Calculated properties

When InAsTe₃ in No. 160 is calculated with r2SCAN+rVV10, the E_f is -0.18 eV per atom.
When Y₂CF₂ in No. 164 is calculated with r²SCAN, the E_f is -2.70 eV per atom.
When MoSi₂P₂Te₂ in No. 187 is calculated with r2SCAN+rVV10, the E_f is -0.23 eV per atom.
We ran r2SCAN+rVV10 on Sr₃Ge₃H₂ in No. 12 and found that its E_f is -0.65 eV per atom.
When Th₂AlH₅ in No. 140 is calculated with r2SCAN+rVV10, the E_f is -0.41 eV per atom.
In experiments on Hg3(AsO4)2 (P21/c), the formation enthalpy is -1271 kJ/mol (298 K). When Hg₃(AsO₄)₂ in No. 14 is calculated with r2SCAN+rVV10, the E_f is -0.99 eV per atom.
When Ba2Mg2SeS3 in Cm is calculated with r2SCAN+rVV10, the E_f is -2.03 eV per atom.
We ran r2SCAN+rVV10 on Ba₂CaHg₂ in No. 127 and found that its E_f is -0.46 eV per atom.
Measurements on LuOCl (R-3m) find a formation enthalpy of -987.3 kJ/mol, or -3.411 eV/atom (solution calorimetry in 1.000 N HCl). When LuOCl in R-3m is calculated with optB86b-vdW, the E_f is -3.26 eV per atom.
We ran r2SCAN+rVV10 on HgIn₄P₄S in No. 160 and found that its E_f is -0.34 eV per atom.
When ThBe2B6 in Immm is calculated with r²SCAN, the E_f is -0.22 eV per atom.
When KLi₂CuF₅ in No. 38 is calculated with r²SCAN, the E_f is -2.66 eV per atom.
When CaNi₂B₂N in No. 139 is calculated with r²SCAN, the E_f is -0.74 eV per atom.
We ran GGA-PBE on ZrRuH in No. 123 and found that its E_f is -0.42 eV per atom.
Measurements on ThS2 (Pnma) find a formation enthalpy of -626.3 kJ/mol (298 K). We ran HSE on PbCl2-type ThS2 in Pnma and found that its E_f is -2.23 eV per atom.
We ran r²SCAN on YbZnGe in No. 186 and found that its E_f is -0.65 eV per atom.